DFT results

Calculations on MnFePt (No. 156) with SevenNet-0 (machine-learned potential) (remark: not the ground state) yield an elastic constant C44 of 53.59 GPa, a Poisson's ratio (Hill average) of 0.346, a longitudinal speed of sound in a polycrystal of 5.217 km/s, a transverse speed of sound in a polycrystal of 2.530 km/s and an elastic Debye temperature of 363.5 K.

Calculations on NbZrSi2O8 (I-4) with MACE-MPA-0 (machine-learned potential) yield an elastic constant C44 of 87.52 GPa.

With PET-MAD-S 1.6 (machine-learned potential), we obtain for RbTe₂Se₆ (No. 166) an elastic constant C44 of 2.98 GPa, a Poisson's ratio (Hill average) of 0.409, a longitudinal speed of sound in a polycrystal of 2.562 km/s, a transverse speed of sound in a polycrystal of 1.006 km/s and an elastic Debye temperature of 103.9 K.

Calculations on niobium tetratelluride (NbTe₄) (No. 124) with GGA-PBE yield an elastic constant C44 of 12.53 GPa, a Poisson's ratio (Hill average) of 0.245, a longitudinal speed of sound in a polycrystal of 3.025 km/s, a transverse speed of sound in a polycrystal of 1.758 km/s and an elastic Debye temperature of 186.1 K.

With PET-OMAD-S (machine-learned potential), we obtain for Pd₂SeTe (No. 187) an elastic constant C44 of 9.58 GPa, a Poisson's ratio (Hill average) of 0.444, a longitudinal speed of sound in a polycrystal of 3.928 km/s, a transverse speed of sound in a polycrystal of 1.244 km/s and an elastic Debye temperature of 156.6 K.

With SevenNet-l3i5 (machine-learned potential), we obtain for Lu2InGaO6 (R3) an elastic constant C44 of 63.35 GPa, a Poisson's ratio (Hill average) of 0.321, a longitudinal speed of sound in a polycrystal of 5.460 km/s, a transverse speed of sound in a polycrystal of 2.806 km/s and an elastic Debye temperature of 402.1 K.

With MACE-MPA-0 (machine-learned potential), we obtain for CaOsS₃ (No. 140) an elastic constant C44 of 8.48 GPa.

With GGA-PBE, we obtain for lithium zinc arsenide (LiZnAs) (No. 216) (at the lattice parameters of LiZnP) an elastic constant C44 of 58.12 GPa, a Poisson's ratio (Hill average) of 0.260, a longitudinal speed of sound in a polycrystal of 5.449 km/s, a transverse speed of sound in a polycrystal of 3.102 km/s and an elastic Debye temperature of 408.8 K.

With GGA-PBEsol, we obtain for gold (Au) (No. 225) an elastic constant C44 of 36.62 GPa, a Poisson's ratio (Hill average) of 0.434, a longitudinal speed of sound in a polycrystal of 3.299 km/s, a transverse speed of sound in a polycrystal of 1.129 km/s and an elastic Debye temperature of 148.8 K. As measured, it has a C44 of 42 GPa (fcc), a Poisson's ratio of 0.42, a longitudinal speed of sound of 3.24 km/s (approximate), a transverse speed of sound of 1.18 km/s and a Debye temperature of 165 K (fcc, 0 K, calorimetric).

Calculations on Ta₂NbCo₉ (No. 160) with MACE-MPA-0 (machine-learned potential) yield an elastic constant C44 of 86.24 GPa, a Poisson's ratio (Hill average) of 0.312, a longitudinal speed of sound in a polycrystal of 5.769 km/s, a transverse speed of sound in a polycrystal of 3.015 km/s and an elastic Debye temperature of 436.4 K.

Calculations on ScTaP₂ (No. 194) with PET-MAD-S 1.6 (machine-learned potential) yield an elastic constant C44 of 101.5 GPa.

With GGA-PBE, we obtain for bismuth trifluoride (BiF₃) (No. 221) an elastic constant C44 of 6.72 GPa and a Poisson's ratio (Hill average) of 0.341.

With MACE-MPA-0 (machine-learned potential), we obtain for InGaSe₃ (No. 155) an elastic constant C44 of 4.20 GPa.

With PET-MAD-S 1.6 (machine-learned potential), we obtain for AuAlN₂ (No. 160) an elastic constant C44 of 31.39 GPa, a Poisson's ratio (Hill average) of 0.370, a longitudinal speed of sound in a polycrystal of 5.137 km/s, a transverse speed of sound in a polycrystal of 2.332 km/s and an elastic Debye temperature of 337.6 K.

With PET-OMat-S (machine-learned potential), we obtain for Li₂IrMoO₆ (No. 148) an elastic constant C44 of 120.2 GPa.

With GFN1-xTB (tight binding), we obtain for SnSi5 (I-4m2) an elastic constant C44 of 42.08 GPa.

Calculations on Fe₂CoAl (No. 123) with PET-OMat-S (machine-learned potential) yield an elastic constant C44 of 96.82 GPa and a Poisson's ratio (Hill average) of 0.384.

Calculations on GaAl₃O₆ (No. 148) with SevenNet-l3i5 (machine-learned potential) yield an elastic constant C44 of 77.20 GPa, a Poisson's ratio (Hill average) of 0.245, a longitudinal speed of sound in a polycrystal of 8.667 km/s, a transverse speed of sound in a polycrystal of 5.037 km/s and an elastic Debye temperature of 783.5 K.

With PET-OMat-S (machine-learned potential), we obtain for MnHgS₂ (No. 115) (remark: not the ground state) an elastic constant C44 of 22.25 GPa.

Calculations on CoMn (Pm-3m) with GGA-PBE yield an elastic constant C44 of 129.3 GPa, a largest spin moment on one atom of 2.846 μB, a Poisson's ratio (Hill average) of 0.273, a longitudinal speed of sound in a polycrystal of 6.401 km/s, a transverse speed of sound in a polycrystal of 3.576 km/s and an elastic Debye temperature of 523.4 K.

With PET-OMAD-S+D3(BJ) (machine-learned potential), we obtain for InGa₃Se₂S₂ (No. 156) an elastic constant C44 of 12.11 GPa.

With PET-OMat-S (machine-learned potential), we obtain for TiNbRu₂ (No. 123) an elastic constant C44 of 83.44 GPa, a Poisson's ratio (Hill average) of 0.334, a longitudinal speed of sound in a polycrystal of 5.911 km/s, a transverse speed of sound in a polycrystal of 2.949 km/s and an elastic Debye temperature of 396.6 K.

Calculations on AlBi₂FeO₆ (No. 146) with PET-OMat-S (machine-learned potential) yield an elastic constant C44 of 47.13 GPa, a Poisson's ratio (Hill average) of 0.294, a longitudinal speed of sound in a polycrystal of 4.809 km/s, a transverse speed of sound in a polycrystal of 2.597 km/s and an elastic Debye temperature of 375.4 K.

With PET-MAD-S 1.6 (machine-learned potential), we obtain for CaZnPI (R3m) an elastic constant C44 of 1.29 GPa and a Poisson's ratio (Hill average) of 0.309.

With SevenNet-l3i5+D3(BJ) (machine-learned potential), we obtain for In₄TeSeS₂ (No. 156) an elastic constant C44 of 7.41 GPa.

Calculations on BaYAs (No. 139) with SevenNet-l3i5 (machine-learned potential) yield an elastic constant C44 of 13.80 GPa.

With MACE-MPA-0 (machine-learned potential), we obtain for EuPdAgAs₂ (No. 129) an elastic constant C44 of 17.32 GPa.

With MACE-MPA-0 (machine-learned potential), we obtain for CuAl₅ (No. 167) an elastic constant C44 of 13.53 GPa.

Calculations on YSc₂AlN₄ (No. 139) with PET-OMAD-S (machine-learned potential) yield an elastic constant C44 of 131.3 GPa, a Poisson's ratio (Hill average) of 0.220, a longitudinal speed of sound in a polycrystal of 8.863 km/s, a transverse speed of sound in a polycrystal of 5.308 km/s and an elastic Debye temperature of 776.9 K.

With GGA-PBE, we obtain for Al₅N₂PAs₂ (No. 160) an elastic constant C44 of 39.23 GPa, a Poisson's ratio (Hill average) of 0.366, a Vickers hardness (empirical estimate) of 4.051 GPa, a longitudinal speed of sound in a polycrystal of 6.218 km/s, a transverse speed of sound in a polycrystal of 2.858 km/s and an elastic Debye temperature of 370.1 K.

Calculations on WMo₃Co₄ (No. 187) with MACE-MPA-0 (machine-learned potential) yield an elastic constant C44 of 47.44 GPa, a Poisson's ratio (Hill average) of 0.403, a longitudinal speed of sound in a polycrystal of 5.293 km/s, a transverse speed of sound in a polycrystal of 2.135 km/s and an elastic Debye temperature of 304.8 K.

With GGA-PBEsol, we obtain for wurtzite cadmium oxide an elastic constant C44 of 17.86 GPa, a Poisson's ratio (Hill average) of 0.425, a longitudinal speed of sound in a polycrystal of 4.362 km/s, a transverse speed of sound in a polycrystal of 1.577 km/s and an elastic Debye temperature of 210.3 K. Experiment gives CdO (NaCl type, Fm-3m) a Debye temperature of 255 K (298 K, diffraction, X-ray Debye-Waller factors).